CuGaI$_4$ (space group I-4), Cd$_{Cu}$ center, 1 in 5 | GGA-PBEsol (remark: doubtful) | lattice volume change on a per-atom basis 0.542 %
Sn2Se3S (space group R-3m) | SevenNet-l3i5 (machine-learned potential) | heat of formation -0.34 eV per atom
CSi$_5$ (space group P-6m2), B$_{Si}$ center (site 1 of 5), 10% B | r²SCAN | electronic density of states near the Fermi level (within about 0.4 eV) 0.130 states/eV per atom
NaLi$_3$Ge$_8$N$_{12}$ (space group Cm) | PET-OMat-S (machine-learned potential) | heat of formation -0.35 eV per atom
Nb$_2$MoSi$_6$ (space group C222), neutral Va$_{Mo}$ center, 36-atom cell, from the pure elements | optB88-vdW (remark: doubtful: it includes the strain energy of another functional's geometry) | energy of formation 3.01 eV
BaPb$_3$(0001) (space group R-3m), 22.9 Å film | GGA-PBEsol | computed band-gap energy 0.00 eV [lab value: bulk BaPb3 (R-3m): band gap 0 eV (a metal, no gap)]
CaCuF$_4$ (space group I4/mcm), neutral H$_{i}$ center, 24-atom cell | GGA-PBE | maximum host-atom displacement Δr$_{max}$ 1.029 Å
Ga$_3$As$_2$Sb(0 1 0) (space group Imm2), 18.5 Å film | GGA-PBEsol | surface energy 0.69 J/m^2
HfZrTiN$_3$ (space group P3m1), Sn$_{Ti}$ center, under +3% of biaxial strain in the (0001) plane, 1 in 4 | LDA | electronic density of states near the Fermi level (within about 0.4 eV) 0.364 states/eV per atom
In2CS (space group R3m), As substituting for C, 14.3% As | GGA-PBEsol | lattice constant a 3.860 Å | lattice parameter c 19.87 Å | mean dopant–neighbour distance over the 4 closest atoms 2.617 Å | lattice volume change on a per-atom basis 4.296 %
Ta$_2$AsP(1 0 0) (space group Imm2), 5.1 Å film | GGA-PBE | electronic density of states near the Fermi level (within about 0.2 eV) 0.639 states/eV per atom
CaZnPI (space group R3m), neutral Ca-on-Zn antisite, 28-atom cell, from the pure elements | LDA (remark: doubtful: it includes the strain energy of another functional's geometry) | energy of formation -2.59 eV
ScAlN$_2$ (space group C2/m) | RPBE (remark: doubtful: it includes the strain energy of another functional's geometry) | heat of formation -1.29 eV per atom
SnBiSbTe$_4$ (space group R3m), two-dimensional crystal, 1 layer | optB88-vdW (remark: doubtful) | ionization potential (IP) 5.31 eV
ScTi$_3$N$_4$ (space group R-3m), Nb$_{Ti}$ center (site 1 of 2), 16.7% Nb | GGA-PBE | electronic density of states near the Fermi level (within about 0.4 eV) 0.368 states/eV per atom
Ge$_3$Si$_4$ (space group Cm) | LDA | lattice constant a 6.721 Å | b 3.880 Å | lattice parameter c 22.26 Å